the Zr-Ta-Ir compound Zr6TaIr5 in Cmmm was studied in r2SCAN meta-GGA, where its absorption of a small sphere in water (400 to 700 nm) equals 14 μm²/μm³ and its absorption of a small sphere in water (700 to 1350 nm) equals 3.8 μm²/μm³. Within r2SCAN meta-GGA, Pd8AlTe2 in C2/m is found to have a volume of 16.6 Å³/atom. Within r2SCAN+U, GaCrNbO6 (gallium chromium niobium oxide) in P4_2nm is found to have a hole mass (in the ab plane) of 2.3 m_e and a hole mass (along c) of 4.7 m_e. Pa2VF11 (protactinium vanadium fluoride) in C2/c was studied in r2SCAN meta-GGA, where its nearest neighbours (V–F) equals 1.99 Å and its nearest neighbours (Pa–F) equals 2.05 Å. The 237Np Mössbauer spectrum of SrHgNpBr6 in P312 was studied in r2SCAN+rVV10, where its isomer shift against NpAl2 (Np) equals 0.00 mm/s. Within r2SCAN meta-GGA, BaGa2Si2O8 in P2_1/c is found to have a volume of 14.8 Å³/atom. When BaGa2Si2O8 (C2/c) is measured, the volume is 14.66 Å³/atom (diffraction). Hf2Zr2C3 (hafnium zirconium carbide) in C2/m was studied in r2SCAN meta-GGA, where its unscreened plasma energy of free electrons equals 3.83 eV, its least unscreened plasma energy over polarisations equals 2.57 eV, its lowest plasmon equals 16.59 eV, its sunlight absorbed by an opaque piece equals 53 %, its daylight through a 10 nm film equals 33 % and its width of hyperbolic range equals 0.00 eV. Within r2SCAN meta-GGA, EuZrS3 (europium zirconium sulfide) in Pnma is found to have a shear modulus of 34.6 GPa, a Young's modulus of 86.9 GPa, a Poisson ratio of 0.26, a density of 5.09 g/cm³, a hydrostatic bulk modulus of 57.9 GPa and a universal anisotropy index of 0.82. Within r2SCAN+rVV10, RbPuSn2F8 (rubidium plutonium tin fluoride) in P2/m is found to have an electron mass (along b) of 12 m_e. Within r2SCAN meta-GGA, Zr2Si (zirconium silicide) in P-62m is found to have a states at the Fermi level of 0.56 per eV per atom. NaCrVSe4 (sodium chromium vanadium selenide) in Pm was studied in r2SCAN meta-GGA, where its energy above hull equals 32 meV/atom, its cohesive energy equals 3.73 eV/atom and its density equals 4.56 g/cm³. Within r2SCAN meta-GGA, La2Rh3IrP4 (lanthanum rhodium iridium phosphide) in P-4m2 is found to have an electrons per atom (filled shells, La 5d) of 2.3, a band centre from the Fermi level (filled shells, La 5d) of -3.15 eV, an electrons per atom (filled shells, La 4f) of 0.2, a band centre from the Fermi level (filled shells, La 4f) of -2.20 eV, an electrons per atom (filled shells, Rh 4d) of 8.2 and a band centre from the Fermi level (filled shells, Rh 4d) of -3.40 eV.